How well do first-principles methods describe CH4NaO7P2Sm (P21/c)?

Volume
- lab: 10.53 Å³/atom (100 K, diffraction)
- calculated, r²SCAN+rVV10: 10.32 Å³/atom